DFT results

Calculations on cubic K2TeBr6 in Fm-3m, #225 (ε = -3% along [001], all other strain components zero) with evGW@r2SCAN yield a theoretical band gap of 3.58 eV. In experiments on unstrained K2TeBr6 (P21/c), the optical gap is 2.17 eV (optical). Calculations on orthorhombic Li2GeO3 in Cmc2_1, #36 with HSE yield a theoretical E_g^dir of 5.685 eV. In experiments on it, the optical gap is 6.0 eV. With SG4, we obtain for In5Ga2N7 in R3m a V/N of 14.3 Å³/atom. With r²SCAN, we obtain for orthorhombic IrGe in Pnma, #62 (P = 9 GPa) a longest Ge–neighbour distance in the first coordination sphere of 2.554 Å and a relative volume variation of -4.633 %.